formula; space group; case; functional; calculated smallest direct gap [eV]; experimental value
ScPb2NbO6; Pmm2; -1.5% biaxial strain in the (010) plane; DFT-r2SCAN; 2.767; unstrained ScPb2NbO6 (alloy, Pm-3m): band gap = 3.2 eV (optical absorption edge)
BaSr2Cl6; P-6; -; HSE06@PBE; 5.899; -
rutile-type calcium dibromide; -; -; DFT-HSE06; 5.664; -
Li6O2ClBr; P4/mmm; biaxially strained by -1% in the (001) plane; DFT-r2SCAN; 5.332; -